Calculated properties

Calculations on rock-salt LaTe (#225) (under biaxial strain of -4.5% in the (111) plane) with WC yield a N(E) within ~0.2 eV of EF of 0.601 states/eV per atom and an average electron speed at the Fermi level of 6.860 10⁵ m/s. Calculations on zinc-blende BeS (#216) (under an applied pressure of 9 GPa) with revPBE yield a cell volume per atom of 13.6 Å³ per atom. Calculations on Mg3PbS4 (#221) with LAK yield a ΔHf of -1.23 eV/atom. Calculations on Ga2InN3 (#156) with PBEsol yield a ΔHf of -0.35 eV/atom. Calculations on GaN3ScY (#156) (with the lattice vectors of YScInN3) with PBEsol yield a calculated E_gap of 0.87 eV. With LDA, we obtain for GaP a cell volume per atom of 19.5 Å³ per atom. As measured, it has a volume of 20.24 Å³/atom (diffraction). With PET-OMat-S (machine-learned potential), we obtain for rorisite (CaClF) (#129) (under biaxial strain of -1.5% in the (001) plane) a directionally averaged lattice thermal conductivity κL at 300 K of 2.956 W/m·K, a κL (⊥ c, 300 K) of 3.674 W/m·K, a lattice thermal conductivity in the c direction at 300 K of 1.521 W/m·K and an average κL at 300 K (isotopically pure) of 2.978 W/m·K. Calculations on AlGa2 (#225) with RPBE yield a bulk modulus B0 of 47 GPa. With SevenNet-0 (machine-learned potential), we obtain for MoNSiW (#25) (remark: without LO-TO splitting) a highest optical phonon frequency at Γ of 416 cm^-1. Calculations on AlB2-type B2Sc with r²SCAN yield an ab-plane electron-phonon resistivity at 300 K of 8.456 uOhm cm, a phonon-induced electrical resistivity in the c direction at 300 K of 9.395 uOhm cm, an electron-phonon coupling constant λ of 0.319 and a mean free path le of conduction electrons at 300 K of 13.47 nm. Experimentally, it has a resistivity of 55 μΩ cm (293 K, approximate, read from a figure). With WC, we obtain for zinc-blende AlP (F-43m) (+1.6% biaxial strain in the (110) plane) a wavenumber of the lowest-lying optical phonon at the Brillouin zone centre (negative if imaginary) of 418.7 cm^-1. Calculations on kotulskite (PdTe) (-3.6% [0001] uniaxial strain) with PBEsol yield a resistivity–mean free path product in the basal plane of 11.01 10⁻¹⁶ Ω m², a (ρλ)_c of 6.718 10⁻¹⁶ Ω m², a strain energy per atom of 11.20 meV atom⁻¹ and a uniaxial normal stress (compression negative) of -4.827 GPa.